[PBE0] tetragonal SnGeSeTe in P4mm (remark: doubtful: the step to a band edge, which was taken from another method's bands, may not hold here): calculated E_gap = 0.91 eV
[vdW-DF-C09] tetragonal strontium hafnate in I4/mcm: ΔHf = -3.81 eV atom⁻¹ [lab value: SrHfO3 (monoclinic): formation enthalpy -1827 kJ/mol]
[PBE] CdGeI6, sheet, +0.8% biaxial strain in its plane: elastic strain energy = 0.129 meV/atom, mean normal membrane stress (tension positive) = 0.148 N/m
[PBEsol] monoclinic Sr3Zr3Co2Ni2 in Cm, -0.5% equibiaxial strain in (100): density of states N(E) averaged over approximately EF ± 0.2 eV = 0.986 states/eV per atom, elastic strain energy = 0.396 meV/atom, average in-plane stress (tensile positive) = -0.412 GPa
[PET-OMat-S (machine-learned potential)] karelianite (vanadium sesquioxide), +1.5% [0001] uniaxial strain: elastic strain energy = 1.245 meV/atom, uniaxial stress (+ tensile, − compressive) = 2.590 GPa
[PBE] Sr2TiMnO6 in P4/mmm (remark: not the ground state; doubtful: it includes the strain energy of another functional's geometry): ΔHf = -2.69 eV atom⁻¹
[PBEsol] MgZnTe2 in P-4m2: calculated E_gap = 1.53 eV
[r²SCAN+rVV10] rhombohedral GeSb2S4 in R-3m: atomic volume = 22.6 A^3/atom
[r²SCAN+D3(BJ)] trigonal In2Ga6Te3Se5 in P3m1, applied [1-100]–[0001] shear of +3.6%: calculated minimum direct energy gap = 0.842 eV
[r2SCAN] C40 NbSi2 in P6422, -2.4% biaxial strain in the (0001) plane: atomic volume = 14.0 A^3/atom [lab value: unstrained NbSi2 (P6222): volume 14.60 Å³/atom (diffraction)]
[PBE] rhombohedral In3Al2As4Sb in R3m: atomic volume = 28.4 A^3/atom
[HSE06] orthorhombic ordered Ga0.125Al0.875N in Pmm2: calculated minimum direct energy gap = 4.494 eV